AlN, uniaxial [112̄0] strain of +3% / r2SCAN / atomic volume 10.5 A^3/atom; vs observed: unstrained AlN (P63mc): volume = 10.43 Å³/atom (diffraction)
PtCo₃Ge₂Si₂ in Amm2, no. 38 / PBE / atomic volume 12.9 A^3/atom
orthorhombic BaTiO₃, ε_biax = -1% in the (001) plane / rigid-ion Morse (force field) (remark: doubtful) / atomic volume 12.6 A^3/atom; vs observed: unstrained BaTiO3 (Amm2): volume = 12.87 Å³/atom (diffraction)
CuInO₂ in P3m1, no. 156 / PBE / atomic volume 14.4 A^3/atom; vs observed: CuInO2 (R-3m): volume = 13.60 Å³/atom (diffraction)
Ba₂SrHfTi₂O₉ in Cmmm, no. 65, ε_biax = -2% in the (001) plane / r2SCAN / atomic volume 12.7 A^3/atom
Rb4MgCo3F12 in Im-3m / PBE+U / atomic volume 14.4 A^3/atom
GeCSi2O8 in P3 / PET-OMAD-S (machine-learned potential) / atomic volume 13.7 A^3/atom
TiMoAgCu2 in I4mm / r2SCAN / atomic volume 14.4 A^3/atom
AgCu₅I₆ in Pm, no. 6, uniaxial [010] strain of -0.75% / PBE / atomic volume 29.2 A^3/atom
ordered Cs₀.₂₅Rb₀.₇₅Cl₀.₅Br₀.₅ in I4/mmm, no. 139 / PBE / atomic volume 42.4 A^3/atom
CuPt-ordered GaAs₀.₅Sb₀.₅ in R3m, no. 160, uniaxial [0001] strain of -3% / MACE-MPA-0 (machine-learned potential) / atomic volume 26.3 A^3/atom
ordered CdS₀.₅Se₀.₅ in R3m, no. 160 / MACE-MPA-0 (machine-learned potential) / atomic volume 28.2 A^3/atom
K₂PdCl₄ in P4/mmm, no. 123, ε_biax = +1.2% in the (100) plane / r2SCAN / atomic volume 29.6 A^3/atom; vs observed: unstrained K2PdCl4 (P4/mmm): volume = 28.77 Å³/atom (diffraction)
Mo₂Co₃Pt₃ in Pmmm, no. 47 / MACE-MPA-0 (machine-learned potential) / atomic volume 13.8 A^3/atom
PbGeSi2O8 in C2 / r2SCAN / atomic volume 14.9 A^3/atom
Nb₂CN in R3̄m, no. 166, ε_biax = +2% in the (101̄0) plane / AM05 / atomic volume 11.1 A^3/atom
NbPtS₄ in P2/m, no. 10 / r2SCAN+D3(BJ) / atomic volume 19.7 A^3/atom
Ge₂BiSbTeSe₄ in Cm, no. 8, ε_biax = -1.2% in the (100) plane / PET-OMat-S (machine-learned potential) / atomic volume 29.1 A^3/atom
rhombohedral La₂MnCoO₆ / PBE / atomic volume 11.8 A^3/atom
PbAl₂ZrO₆ in P4/mmm, no. 123 / r2SCAN / atomic volume 10.2 A^3/atom
Mg₆MnNiO₈ in P4/mmm, no. 123 / PBE+U / atomic volume 9.8 A^3/atom
BaMn₂SbBi in P3m1, no. 156 / LDA / atomic volume 27.1 A^3/atom
Pb2TeS in P4/mmm / PBE / atomic volume 32.0 A^3/atom
DyMn2CoGe2 in P6/mmm / PBE / atomic volume 15.8 A^3/atom
TaW₆ in I4/mmm, no. 139, ε_biax = +0.75% in the (001) plane / GFN1-xTB (tight binding) / atomic volume 16.9 A^3/atom
ordered MgS₀.₅Se₀.₅ in P3m1, no. 156 / SevenNet-0 (machine-learned potential) / atomic volume 25.0 A^3/atom
Fe₂Co₃Ni₂ in I4mm, no. 107 / MEAM (force field) / atomic volume 11.3 A^3/atom
Sr₂N in R3̄m, no. 166, uniaxial [0001] strain of +1.6% / PW91 / atomic volume 30.3 A^3/atom
Co2RuSi in Fm-3m / PBE / atomic volume 12.0 A^3/atom
ordered W₀.₅Mo₀.₅SSe in P3m1, no. 156, at p = 1 GPa / PBE+D3(BJ) / atomic volume 18.2 A^3/atom
LiZn₇ in P6̄m2, no. 187 / LDA / atomic volume 13.0 A^3/atom
SnSi₆C₇ in R3m, no. 160, ε_biax = +1% in the (0001) plane / PBEsol / atomic volume 11.3 A^3/atom